When tetragonal InAl3P2As2 (P-4m2) (+2% uniaxial strain along [110]) is calculated with r²SCAN, the mean atomic volume is 23.0 Å³/atom.
We ran r²SCAN on C40 VSi2 (P6222) and found that its mean atomic volume is 12.5 Å³/atom. Experimentally, it has a volume of 12.82 Å³/atom (diffraction).
When orthorhombic TaAu2Ga (Cmmm) is calculated with r2SCAN+SOC, the mean atomic volume is 17.0 Å³/atom.
When chalcopyrite CuInS2 (I-42d) (+3% biaxial strain in the (001) plane) is calculated with PET-MAD-S 1.6 (machine-learned potential), the mean atomic volume is 21.5 Å³/atom. Experiment gives unstrained CuInS2 (I-42d) a volume of 21.20 Å³/atom (diffraction).
When Si5C3 (I-42m) (+3% uniaxial strain along [001]) is calculated with r²SCAN, the mean atomic volume is 12.6 Å³/atom.
We ran rev-vdW-DF2 on trigonal Pt2S2SeTe (P3m1) and found that its mean atomic volume is 21.3 Å³/atom.
We ran MS-B86bl on tetragonal AlTlBi2 (I-42d) and found that its mean atomic volume is 36.8 Å³/atom.
We ran r2SCAN+SOC on trigonal GaSnSb (P-3m1) and found that its mean atomic volume is 31.3 Å³/atom.
We ran HSE on orthorhombic SrNiGe3 (Fmm2) and found that its mean atomic volume is 18.9 Å³/atom.
We ran SevenNet-l3i5 (machine-learned potential) on monoclinic SnSe2O6 (P2_1/c) (-2.4% biaxial strain in the (100) plane) and found that its mean atomic volume is 15.5 Å³/atom.
When trigonal ordered ZnS0.8Te0.2 (P3m1) (-2% uniaxial strain along [1-100]) is calculated with Stillinger-Weber (force field), the mean atomic volume is 21.7 Å³/atom.
When HP-Bi2O3 (P31c) (+1.6% biaxial strain in the (10-10) plane) is calculated with CHGNet 0.3.0 (machine-learned potential), the mean atomic volume is 17.1 Å³/atom. Measurements on unstrained Bi2O3 (P-421c) find a volume of 16.88 Å³/atom (diffraction).
When Ca4NPTe (Cmcm) is calculated with PET-OMAD-S (machine-learned potential), the mean atomic volume is 23.5 Å³/atom.
When trigonal InGeSbS (P3m1) is calculated with DFT-LDA, the mean atomic volume is 26.1 Å³/atom.
We ran r²SCAN on Cu2HgSnSe2Te2 (Fmm2) and found that its mean atomic volume is 27.4 Å³/atom.
When hexagonal CsScS2 (P6_3/mmc) (at 1.5 GPa) is calculated with GGA-PBEsol, the mean atomic volume is 24.1 Å³/atom.
We ran DFT-LDA on BaTi2P2 (I4/mmm) and found that its mean atomic volume is 20.6 Å³/atom.
When chalcopyrite Ga0.5Al0.5P is calculated with DFT-LDA, the mean atomic volume is 20.0 Å³/atom.
We ran GGA-PBEsol on V5Al (Cmmm) (at 20 GPa) and found that its mean atomic volume is 12.1 Å³/atom.
We ran GGA-PBEsol on stannite-type CuMn2InSe4 (I-42m) (-2.25% biaxial strain in the (001) plane) and found that its mean atomic volume is 23.1 Å³/atom.
When cubic TiAuAl (F-43m) is calculated with GGA-PBEsol, the mean atomic volume is 18.3 Å³/atom.
We ran rVV10 on tetragonal Nb2S (P4/nmm) (+3% uniaxial strain along [110]) and found that its mean atomic volume is 18.2 Å³/atom.
We ran rVV10 on hexagonal F (P6_3/m) (remark: doubtful: two programs disagree under rVV10) and found that its mean atomic volume is 16.0 Å³/atom.
We ran r²SCAN on LiTaSe3 (R3c) and found that its mean atomic volume is 22.1 Å³/atom.
We ran vdW-DF3-opt1 on orthorhombic PtNiB2 (Pmn2_1) and found that its mean atomic volume is 9.6 Å³/atom.
We ran MS-PBEl on orthorhombic TiTaRe2 (Pmmm) and found that its mean atomic volume is 15.4 Å³/atom.
We ran r²SCAN on stannite-type Cu2HgSiTe4 (+2% biaxial strain in the (110) plane) and found that its mean atomic volume is 28.7 Å³/atom.
When NbIr3 (Pm-3m) (+1.5% biaxial strain in the (001) plane) is calculated with SCAN, the mean atomic volume is 14.6 Å³/atom. As measured, unstrained NbIr3 (Pm-3m) has a volume of 14.72 Å³/atom (diffraction).
We ran MACE-MPA-0 (machine-learned potential) on tetragonal BiAg2GaS4 (I-4) and found that its mean atomic volume is 25.6 Å³/atom.
We ran PET-OMat-S (machine-learned potential) on triclinic CsYIn2I4Br2 (P1) (+2% uniaxial strain along [001]) and found that its mean atomic volume is 49.0 Å³/atom.
We ran HISS on alpha-Ti (P63/mmc) (-1% uniaxial strain along [0001]) and found that its mean atomic volume is 17.0 Å³/atom. In experiments on unstrained Ti (P63/mmc), the volume is 17.66 Å³/atom (diffraction).
We ran AM05 on zinc-blende BP (F-43m) (-2.4% uniaxial strain along [001]) and found that its mean atomic volume is 11.4 Å³/atom. Measurements on unstrained BP (F-43m) find a volume of 11.77 Å³/atom (diffraction).